| Crystal | Symmetry | System | Theory | Calculated bandgap [eV] | measured |
|---|---|---|---|---|---|
| Zr₂CaBaO₆ | P4/mmm | - | HSE06@PBE | 5.07 | - |
| t-zirconium oxide | - | +2.4% equibiaxial strain in (001), other strain components zero | DFT (r2SCAN) | 4.23 | unstrained ZrO2 (tetragonal, P42/nmc): band gap 5.8 eV |
| Zn₂MgO₃ | I4̄m2 | +1% equibiaxial strain in (100), other strain components zero | HSE06@PBE | 3.16 | Zn2MgO3 (alloy, P63mc): band gap 3.99 eV (film, optical transmission) |
| YTaO₄ (yttrium tantalate) | Cmmm | - | SCAN | 3.16 | YTaO4 (phase not stated): optical gap 5.1 eV (undoped, absorption and luminescence spectra) |
| PdPtSi₂ | Pmn2₁ | uniaxially strained by -4.5% along [100] | RPBE+SOC | 0.00 | - |
| MgS (magnesium sulphide) | P6₃mc | - | DFT-PBEsol | 3.32 | - |
| Nb₂Zr₂HfO₁₀ | R3̄m | +2% isotropic strain within the (0001) plane | DFT-PBEsol | 0.00 | - |
| beta-gallium(III) nitride | - | pressurized to 3 GPa | B3LYP | 3.32 | GaN (zincblende, F-43m) at ambient pressure: band gap 3.23 eV (direct, modulated photoreflectance) |
| NiHf₆Sb₂ | P6̄2m | -1% isotropic strain within the (0001) plane | rSCAN | 0.00 | - |
| ZnCdS₂ | P4̄m2 | pressurized to 3 GPa | HSEsol | 2.59 | - |
| vacancy-ordered double perovskite Cs2PtCl6 | Fm-3m | -1.5% biaxial strain in the (001) plane | HSE06@PBE | 3.33 | unstrained Cs2PtCl6 (Fm-3m): optical gap 2.16 eV (powder) |
| Mn₂CaAs₂ | P3̄m1 | -1% isotropic strain within the (0001) plane | rSCAN | 0.16 | - |